Computed values

Pd-Ag compound PdAg₇ (space group Pmm2, No. 25) | EAM (force field) | cell volume per atom: 16.8 Å3/atom
lanthanum niobate (LaNbO₄) (space group P-4m2, No. 115) | r²SCAN+D3(BJ)-ATM | cell volume per atom: 12.5 Å3/atom [experiment: LaNbO4 (C2/c): volume = 13.85 Å³/atom (diffraction)]